Computed values

Within LAK, Li<sub>2</sub>MnN<sub>2</sub> (space group P-3m1, no. 164) (under uniaxial strain of +1.5% in the [1-100] direction) is found to have a net magnetization of 0.60 μ_B/atom.

Within PBE, ZrSi<sub>2</sub>Ge<sub>3</sub> (space group I-4m2, no. 119) is found to have an average DOS within approximately ±0.2 eV of the Fermi level of 0.482 states/eV per atom.

Within PET-OMAD-S (machine-learned potential), SnGe<sub>7</sub> (space group P-43m, no. 215) (keeping the SnSi<sub>7</sub> lattice) is found to have a G<sub>Hill</sub> of 32.61 GPa, a polycrystalline Young's modulus (Hill) of 88.32 GPa, a C<sub>11</sub> of 130.2 GPa, a C<sub>12</sub> of 86.17 GPa, a C<sub>44</sub> of 42.44 GPa and a Poisson's ratio (Voigt–Reuss–Hill average) of 0.354.

AlNbO<sub>4</sub> (space group Cmmm, no. 65) was studied in PET-OMat-S (machine-learned potential), where its volume equals 10.7 Å3/atom.

V<sub>4</sub>C<sub>3</sub>Si (space group P6<sub>3</sub>/mmc, no. 194) (keeping the Nb<sub>4</sub>C<sub>3</sub>Si lattice) was studied in PBEsol, where its lowest zone-center optical phonon frequency (negative if imaginary) equals 30.18 cm⁻¹.

Within LAK, wurtzite GaP is found to have a calculated E<sub>g</sub>^dir of 2.113 eV. As measured, GaP (P63mc) has a band gap of 2.19 eV (nanostructure, film, 10 K, photoluminescence excitation).

Pb<sub>2</sub>SSe (space group P3m1, no. 156) was studied in HSE06, where its calculated electronic band gap equals 1.63 eV. Experiment gives PbS0.5Se0.5 (alloy, Fm-3m) a band gap of 0.33 eV (300 K).

Within LDA, CoCu (space group P-6m2) (+2% uniaxial strain along [11-20]) is found to have a calculated electronic band gap of 0.00 eV.